monoclinic BiSbSe<sub>2</sub>Te in P2/m
functional: PBE+D3(BJ)
calculated smallest direct gap: 0.321 eV
observed: BiSbSe2Te (alloy, R-3m): band gap = 0.26 eV (5 K, onset of infrared transmittance)

tetragonal HfO<sub>2</sub> (100) in P4<sub>2</sub>/nmc, 7.2 Å thick layer
functional: PBE0@PBE
calculated smallest direct gap: 6.396 eV
observed: bulk HfO2 (phase not stated): smallest direct gap = 5.9 eV